Computed values

Task: estimate the DFT-r2SCAN result for substitutional hafnium on the platinum site in L12 PtCu₃ (1 in 8).
Answer: unit-cell edge length a 3.703 angstrom, average nearest-neighbor distance at the 12-coordinate dopant site 2.650 angstrom and relative change in volume per atom 1.320 %

Q: What does DFT-r2SCAN give for monoclinic Fe₂Co₃Ni₄ (C2/m)?
A: The unit-cell edge length a is 10.87 angstrom, the b is 3.343 angstrom, the c-axis lattice parameter is 5.696 angstrom, the crystallographic density D_x is 8.838 g/cc, the average nearest-neighbor distance is 2.434 angstrom and the conventional-cell β is 108.2 °.

Task: estimate the DFT-r2SCAN result for tetragonal Y₂Pd₃AgAl₄ (P-4m2).
Answer: unit-cell edge length a 4.188 angstrom and c-axis lattice parameter 10.67 angstrom

Task: estimate the DFT-r2SCAN result for rhombohedral RbScTl₂I₆ (R3).
Answer: unit-cell edge length a 8.580 angstrom and c-axis lattice parameter 21.99 angstrom

Task: estimate the DFT-HSE06 result for chalcopyrite MgSiAs₂.
Answer: unit-cell edge length a 5.910 angstrom, c-axis lattice parameter 10.69 angstrom, crystallographic density D_x 3.599 g/cc, average nearest-neighbor distance 2.421 angstrom and mean nearest-neighbour (NN) distance of silicon for a coordination number of 4 2.356 angstrom
As measured, it has a = 5.908, c = 10.6 Å.

Q: What does DFT-PBEsol give for Pt substituting for Co (site 10 of 10) in Co5Cu2 (P3m1) (10% Pt)?
A: The unit-cell edge length a is 2.514 angstrom, the c-axis lattice parameter is 28.45 angstrom, the average nearest-neighbor distance at the 12-coordinate dopant site is 2.608 angstrom and the relative change in volume per atom is 4.468 %.

Q: What does r²SCAN+D3(BJ) give for substitutional gallium on the zirconium site in CdI2-type ZrTe₂ (11.1% Ga)?
A: The unit-cell edge length a is 3.992 angstrom, the c-axis lattice parameter is 6.655 angstrom, the average nearest-neighbor distance at the 6-coordinate dopant site is 2.854 angstrom and the relative change in volume per atom is -0.391 %.

Q: What does DFT-HSE06 give for substitutional zinc on the tungsten site in monoclinic CaWO₄ (C2/c) (1 in 4)?
A: The unit-cell edge length a is 5.302 angstrom, the c-axis lattice parameter is 11.56 angstrom, the average nearest-neighbor distance at the 4-coordinate dopant site is 1.954 angstrom and the relative change in volume per atom is 2.861 %.

Q: What does r²SCAN+D3(BJ) give for P substituting for Se (site 1 of 7) in Hf4SnS3Se7 (P3m1) (4.76% P)?
A: The unit-cell edge length a is 3.723 angstrom, the c-axis lattice parameter is 30.30 angstrom, the average nearest-neighbor distance at the 3-coordinate dopant site is 2.537 angstrom and the relative change in volume per atom is -1.153 %.

Task: estimate the DFT-r2SCAN result for substitutional lutetium on the hafnium site in cotunnite HfO₂ (1 in 8).
Answer: unit-cell edge length a 5.581 angstrom, b 3.328 angstrom, c-axis lattice parameter 6.499 angstrom, average nearest-neighbor distance at the 9-coordinate dopant site 2.342 angstrom and relative change in volume per atom 1.567 %

Q: What does r²SCAN+D3(BJ) give for ZrTe3 (P21/m)?
A: The unit-cell edge length a is 5.900 angstrom, the b is 3.921 angstrom and the c-axis lattice parameter is 10.21 angstrom.
When it is measured, a = 5.892, b = 3.923, c = 10.097 Å (powder X-ray diffraction, on the paper's own axes).

Q: What does DFT-r2SCAN give for monoclinic La₃Cu₃Al (P2₁/m)?
A: The unit-cell edge length a is 4.349 angstrom, the b is 13.89 angstrom and the c-axis lattice parameter is 5.773 angstrom.

Q: What does DFT-r2SCAN give for Ti2ZnN (Cmcm)?
A: The unit-cell edge length a is 2.997 angstrom, the b is 16.25 angstrom, the c-axis lattice parameter is 4.149 angstrom, the crystallographic density D_x is 5.755 g/cc, the average nearest-neighbor distance is 2.169 angstrom and the minimum distance between any two atoms is 2.070 angstrom.

Q: What does DFT-r2SCAN give for substitutional lead on the gallium site in monoclinic Zr₄GaGe₇ (C2) (1 in 4)?
A: The unit-cell edge length a is 5.384 angstrom, the b is 5.382 angstrom, the c-axis lattice parameter is 15.46 angstrom, the average nearest-neighbor distance at the 8-coordinate dopant site is 2.901 angstrom and the relative change in volume per atom is 1.333 %.

Q: What does DFT-r2SCAN give for rhombohedral CrNbCN (R3m)?
A: The unit-cell edge length a is 3.089 angstrom and the c-axis lattice parameter is 14.62 angstrom.

Q: What does DFT-r2SCAN give for substitutional antimony on the silicon site (site 1 of 2) in monoclinic GeSi₂N₄ (P2₁/m) (1 in 8)?
A: The unit-cell edge length a is 7.788 angstrom, the b is 3.031 angstrom, the c-axis lattice parameter is 7.737 angstrom, the average nearest-neighbor distance at the 4-coordinate dopant site is 2.034 angstrom and the relative change in volume per atom is 3.911 %.